Simulation summary

Formula	Symmetry	System	Method	Calculated electronic band gap [eV]	observed
Ag7In	Fm-3m	-	N12-SX	0.00	-
6H-zinc sulfide	-	-	GLLB-SC	3.77	band gap 3.84 eV (6H)
NbMnIn	P63/mmc	-	HISS	0.00	-
CaS2C2O6F6	R-3	-	evGW@r2SCAN	11.26	-
YCuSnS3	P21/m	ε_biax = +1.5% in the (001) plane	DFT-PBEsol	1.17	-
CS14	R-3m	external pressure of 1.5 GPa	DFT (LDA)	1.69	-
wolframite-type magnesium tungstate	P2/c	-1.5% strain along [010], no Poisson relaxation	TM	3.35	MgWO4 (P2/c): optical gap 4.17 eV (at an unstated temperature, by ultraviolet–visible spectroscopy, on a sample made by solid-state reaction)
Ag5Li3	P4/mmm	external pressure of 3 GPa	DFT-PBEsol	0.00	-